Simulation summary

crystal	space group	system	experimental value	theory	remark	result
InCuSb	P2₁/m, monoclinic	-	-	HSE06	-	electronic DOS in a window of about ±0.2 eV centered on the Fermi energy 0.340 states/eV per atom
BaSe₃ (barium triselenide)	Cmcm, orthorhombic	-	BaSe3 (P-421m): band gap = 1.6 eV (powder, optical absorption edge)	r²SCAN	-	calculated E_g 0.45 eV
ordered Sn₀.₁₂₅Ge₀.₇₅Si₀.₁₂₅	P3m1, trigonal	at 0.5 GPa	-	r²SCAN	-	lattice parameter a 4.055 angstrom; c 13.32 angstrom; D_calc 5.099 g/cm³; average nearest-neighbor distance 2.466 angstrom; minimum first-shell distance around Sn 2.557 angstrom; first-shell Sn bond distance (max.) 2.604 angstrom
MgBa₃O	Pm3̄m, cubic	-	-	PBEsol	-	electronic DOS in a window of about ±0.2 eV centered on the Fermi energy 1.016 states/eV per atom; Hill-averaged shear modulus G_H 13.06 GPa; VRH-averaged elastic modulus E 34.19 GPa; second-order elastic constant C11 39.03 GPa; second-order elastic constant C12 25.27 GPa; second-order elastic constant C44 20.02 GPa
ilmenite-type lithium niobate	R3̄, rhombohedral	-	LiNbO3 (R3c): smallest direct gap = 4.12 eV (optical absorption)	HSE06	-	calculated E_g (direct) 5.505 eV
Ag₂La₄O	I4/mmm, tetragonal	-	-	HSE06	-	formation energy -0.94 eV atom⁻¹
B2 cesium iodide	-	at 0.5 GPa	CsI (CsCl type, Pm-3m) at ambient pressure: Poisson's ratio = 0.26, longitudinal speed of sound = 2.225 km/s (286 K, Hill average from single-crystal constants, ultrasonic pulse), transverse speed of sound = 1.276 km/s (286 K, Hill average of single-crystal elastic constants, ultrasonic pulse); CsI (Pm-3m) at ambient pressure: Debye temperature = 102 K	r²SCAN	-	Poisson's ratio ν_H in the Hill approximation 0.253; longitudinal wave velocity of the polycrystalline aggregate 2.407 km s⁻¹; polycrystalline shear wave velocity 1.383 km s⁻¹; θ_D from elastic constants 126.5 K
1T-vanadium diselenide	-	+1.5% shear strain between [1-100] and [11-20]	-	LDA	doubtful; without LO-TO splitting	maximum zone-center phonon frequency (no LO-TO splitting) 364 cm-1
Pd₃Mo	R3̄m, rhombohedral	-	-	PBEsol	without LO-TO splitting	maximum zone-center phonon frequency (no LO-TO splitting) 240 cm-1
ordered In₂Sn₀.₅Ge₀.₅S	I4̄, tetragonal	-	-	OFR2	-	energy relative to the composition-weighted average of In₂SnS and In₂GeS in their I4̄2d forms 7.291 meV per atom
Pt₃P₂	P4̄m2, tetragonal	-	-	BEEF-vdW	-	electronic DOS in a window of about ±0.2 eV centered on the Fermi energy 0.675 states/eV per atom
geikielite (magnesium titanate)	R3̄, rhombohedral	-	band gap = 3.7 eV (geikielite)	mBJ	-	calculated E_g 4.60 eV